Calculated properties

Nb3Pb (Cmcm) by r2SCAN meta-GGA => DOS near EF (about ±0.2 eV) 0.758 states/eV per atom
MoB2 (Pmmn) by DFT (PBEsol) => volume 9 Å3/atom [experimental value: MoB2 (P6/mmm): volume 8.36 Å³/atom (diffraction)]
Na2PbHgCl6 (R3), uniaxially strained by -1.5% along [1-100] by HSEsol+SOC => computed min. direct gap 3.544 eV
ZrTa3Ga2 (Fmm2) by HSE06 hybrid DFT => volume 18 Å3/atom
CrC (Fm-3m), under biaxial strain of +1.6% in the (110) plane by WC => magnetic moment 0.7 Bohr magnetons per atom
SrPtZn (P-6m2) by vdW-DF-C09 => DOS near EF (about ±0.2 eV) 0.375 states/eV per atom
CdZn3O4 (P-4m2) by r2SCAN meta-GGA => average electron effective mass 0.13 m0
Ta2NbAsP2 (Amm2) by HSE06 hybrid DFT => lowest zone-center optical phonon frequency (negative if imaginary) 138.3 1/cm
rutile SnO2, [001], [110] shear strain component = +1.2% by HISS => computed Eg 4.4 eV [experimental value: SnO2 (P42/mnm): band gap 3.5 eV (n-type electrode)]
RbKNaBi (F-43m) by SCAN+rVV10 => formation energy -0.5 eV per atom
HfTaPd10 (C2/m) by optB86b-vdW (remark: doubtful: it includes the strain energy of another functional's geometry) => formation energy -0.5 eV per atom
NbB2 (Pmmn), lattice fixed to that of WB2 by DFT (PBEsol) => computed Eg 0.0 eV [experimental value: unstrained NbB2 (AlB2 type, P6/mmm): band gap 0 eV (a metal, no gap)]
TiTaNiAu (P4mm) by SevenNet-l3i5 (machine-learned potential) => lowest zone-center optical phonon frequency (negative if imaginary) 76.48 1/cm
LiScAuGa (F-43m) by TASK => computed min. direct gap 1.486 eV
chalcopyrite AgGaTe2, (110) biaxial strain, ε∥ = +3%, ε⊥ = 0 by HSE06 hybrid DFT => average distance from each atom to its closest neighbor 2.722 Å, minimum first-shell distance around Te 2.680 Å, longest Te–neighbour distance in the first coordination sphere 2.880 Å
Rb2NaMgF6 (Fm-3m) by HSE06 hybrid DFT => formation energy -2.7 eV per atom